First-principles data

| Formula | Space group | System | Method | Remark | Highest zone-center phonon frequency [cm-1] | observed |
|---|---|---|---|---|---|---|
| tetragonal Ga2AuLa3 | P4/mmm, #123 | -2.25% biaxial strain in the (001) plane | PET-OMat-S (machine-learned potential) | without LO-TO splitting | 131 | - |
| rhombohedral Ag3K3P2 | R-3m, #166 | - | r2SCAN+D4 | without LO-TO splitting | 318 | - |
| L10 IrTa | - | - | r2SCAN | without LO-TO splitting | 177 | - |
| trigonal ordered InP0.5As0.5 | P3m1, #156 | - | r2SCAN | without LO-TO splitting | 327 | - |
| orthorhombic Bi3PS2 | Immm, #71 | - | LDA | without LO-TO splitting | 228 | - |
| cubic MgZrF6 (magnesium hexafluorozirconate) | Fm-3m, #225 | - | r2SCAN | without LO-TO splitting | 657 | - |
| akimotoite (magnesium metasilicate) | R-3, #148 | +4.5% uniaxial strain along [0001] | PBEsol | without LO-TO splitting | 748 | unstrained MgSiO3 (R-3): highest zone-centre phonon 802 cm⁻¹ (powder, 293 K, Raman spectroscopy) |
| trigonal NaLiGeF6 | P312, #149 | - | PBEsol | without LO-TO splitting | 588 | - |
| Li2CdSnS4 | I-42m | +3% biaxial strain in the (001) plane | PBEsol | without LO-TO splitting | 385 | - |
| monoclinic P2Se | P2_1/m, #11 | +1.5% biaxial strain in the (001) plane, other dimensions held | rVV10 | without LO-TO splitting | 432 | - |
| rhombohedral CdRb4P2 | R-3m, #166 | - | PET-MAD-S 1.6 (machine-learned potential) | without LO-TO splitting | 339 | - |
| orthorhombic TiNi (nitinol) | Pmma, #51 | on the lattice of TiPd | SevenNet-l3i5 (machine-learned potential) | without LO-TO splitting | 157 | - |
| cubic GaCuZr6 | Pm-3, #200 | - | SevenNet-l3i5 (machine-learned potential) | without LO-TO splitting | 203 | - |
| pyrite-type GeN2 | - | +1.5% biaxial strain in the (001) plane, other dimensions held | r2SCAN | without LO-TO splitting | 956 | - |
| Ti2Nb3CN4 | P-6m2 | - | PET-OMat-S (machine-learned potential) | without LO-TO splitting | 644 | - |
| tetragonal AuSc2Hf | P4/mmm, #123 | - | PBEsol | without LO-TO splitting | 202 | - |
| Zr4IrGa | I422 | - | PBEsol | without LO-TO splitting | 248 | - |
| trigonal ordered MoS0.75Se0.25Te | P3m1, #156 | -1.6% biaxial strain in the (0001) plane | rVV10 | without LO-TO splitting | 414 | - |
| orthorhombic SrClI | Pnma, #62 | - | rVV10 | without LO-TO splitting | 184 | - |
| rhombohedral BiY6O12 | R-3, #148 | -0.8% uniaxial strain along [0001] | MACE-MPA-0 (machine-learned potential) | without LO-TO splitting | 607 | - |
| Ba2CuO2F2 | I4/mmm | - | PBEsol | without LO-TO splitting | 541 | - |
| RhCuAl6 | Fm-3m | - | HSE03 | without LO-TO splitting | 394 | - |
| tetragonal CoHf5 | P4/mmm, #123 | - | r2SCAN | without LO-TO splitting | 164 | - |
| trigonal SnGeSiO6 | P312, #149 | -4.5% biaxial strain in the (0001) plane | r2SCAN+D3(BJ)-ATM | without LO-TO splitting | 852 | - |